Simulation summary

At the PET-OMat-S+D3(BJ) (machine-learned potential) level, rocksalt barium sulphide (space group Fm$\bar{3}$m) (+2.4% biaxial strain parallel to (001)) shows a cell volume per atom of 33.9 A^3/atom. Experimentally, unstrained BaS (Fm-3m) has a volume of 32.58 Å³/atom (diffraction). At the PBEsol level, B8 Hf3 Sc1 (space group P6/mmm) shows a cell volume per atom of 9.7 A^3/atom.